In the lab, GaSe (P63mc) shows a volume of 24.41 Å³/atom (diffraction). With rev-vdW-DF2, we obtain for δ-GaSe a mean atomic volume of 24.8 Å³/atom. Calculations on Na<sub>2</sub>CdSnS<sub>4</sub> (I-42m) with HSE06@PBE yield a calculated E<sub>g</sub>^dir of 3.139 eV. Calculations on the (010) surface of Ga2AlAsSb2 (Imm2) (8.5 Å film) with HSE yield a calculated E<sub>g</sub>^dir of 1.510 eV. With vdW-DF, we obtain for the (001) surface of alpha-cristobalite GeO2 (P41212) (12.6 Å film) an ionization potential of 8.02 eV.